Band gap: theory against experiment

CuCl (F-43m)
- expt.: 3.4 eV (direct)
- expt.: 3.4 eV (direct)
- expt.: 3.4 eV
- calculated, B3LYP: 2.57 eV

B2 CuZn
- expt.: 0 eV (metallic, no gap)
- calculated, PW91: 0.00 eV
- calculated, PBE+D3(BJ): 0.00 eV
- calculated, DFT-LDA: 0.00 eV
- calculated, DFT (PBE): 0.00 eV
- calculated, HSE06 hybrid DFT: 0.00 eV
- calculated, DFT (PBEsol): 0.00 eV
- calculated, SOGGA: 0.00 eV
- calculated, rVV10: 0.00 eV

CaSe (Fm-3m)
- expt.: 3.85 eV
- calculated, GW (G0W0 from PBE): 3.52 eV
- calculated, DFT (PBEsol): 1.91 eV
- calculated, MS2: 2.52 eV
- calculated, DFT-LDA: 1.70 eV
- calculated, PBE0: 3.94 eV
- calculated, LDA (VWN): 1.73 eV

LaPd2Al3 (P6/mmm)
- expt.: 0 eV (a metal, no gap)
- calculated, DFT (PBE): 0.00 eV
- calculated, WC: 0.00 eV
- calculated, r2SCAN meta-GGA: 0.00 eV
- calculated, DFT (PBEsol): 0.00 eV
- calculated, SCAN: 0.00 eV
- calculated, DFT-LDA: 0.00 eV
- calculated, HSE06 hybrid DFT: 0.00 eV
- calculated, r2SCAN+rVV10: 0.00 eV

YBO2Se (Cmc21)
- expt.: 3.45 eV (optical)
- calculated, GW (G0W0 from r2SCAN): 4.22 eV
- calculated, r2SCAN meta-GGA: 2.77 eV
- calculated, DFT (PBE): 2.39 eV
- calculated, DSH: 4.30 eV
- calculated, DFT (PBEsol): 2.29 eV
- calculated, DFT-LDA: 2.22 eV
- calculated, HSE06 hybrid DFT: 3.28 eV
- calculated, SCAN: 2.80 eV

t-Se
- expt.: 1.84 eV (gray, helical chains)
- calculated, r2SCAN meta-GGA: 1.26 eV
- calculated, GW (G0W0 from HSE06): 1.91 eV
- calculated, HSE12: 1.88 eV
- calculated, HSE06 hybrid DFT: 1.62 eV
- calculated, TPSS: 0.95 eV
- calculated, GW (G0W0 from r2SCAN): 1.66 eV
- calculated, DFT (PBE): 1.00 eV
- calculated, DFT-LDA: 0.77 eV

SrZn2Ge2 (I4/mmm)
- expt.: 0 eV (metallic, no gap)
- calculated, DFT (PBE): 0.00 eV
- calculated, DFT (PBEsol): 0.00 eV
- calculated, r2SCAN meta-GGA: 0.00 eV
- calculated, PBEsol+D3(BJ): 0.00 eV
- calculated, DFT-LDA: 0.00 eV
- calculated, optB88-vdW: 0.00 eV
- calculated, r2SCAN+rVV10: 0.00 eV
- calculated, revPBE: 0.00 eV

EuAu5 (P6/mmm)
- expt.: 0 eV (metallic, no gap)
- calculated, DFT (PBE): 0.00 eV
- calculated, r2SCAN meta-GGA: 0.00 eV
- calculated, DFT (PBEsol): 0.00 eV

V3AsN (Cmcm)
- expt.: 0 eV (filled Re3B type, a metal, no gap)
- calculated, r2SCANh: 0.00 eV
- calculated, r2SCAN meta-GGA: 0.00 eV
- calculated, DFT (PBE): 0.00 eV
- calculated, DFT (PBEsol): 0.00 eV
- calculated, HSEsol: 0.00 eV
- calculated, r2SCAN+D3(BJ)-ATM: 0.00 eV
- calculated, HSE06 hybrid DFT: 0.00 eV
- calculated, r2SCAN+rVV10: 0.00 eV

La3LuSe6 (Pnnm)
- expt.: 1.26 eV (powder, diffuse reflectance)
- calculated, HSE06 hybrid DFT: 1.06 eV
- calculated, revPBE: 0.61 eV
- calculated, DFT (PBEsol): 0.21 eV
- calculated, DFT-LDA: 0.11 eV
- calculated, DFT (PBE): 0.47 eV
- calculated, AM05: 0.28 eV
- calculated, TASK, on the r2SCAN+rVV10 structure: 1.36 eV
- calculated, PBE0: 1.72 eV

Bi2GeTe4 (R-3m)
- expt.: 0.2 eV
- expt.: 0.19 eV (trigonal)
- expt.: 0.18 eV
- expt.: 0.23 eV
- calculated, LDA (VWN): 0.49 eV
- calculated, DFT (PBEsol): 0.47 eV
- calculated, optB88-vdW: 0.59 eV
- calculated, GW (G0W0 from r2SCAN): 0.96 eV
- calculated, DD-RSH-CAM: 0.59 eV
- calculated, revTPSS: 0.70 eV
- calculated, HSE03: 0.75 eV
- calculated, r2SCAN meta-GGA: 0.75 eV

Ba2As2S5 (Pca21)
- expt.: 2.02 eV (powder, diffuse reflectance)
- calculated, r2SCAN+rVV10: 1.52 eV
- calculated, HSE06 hybrid DFT: 2.01 eV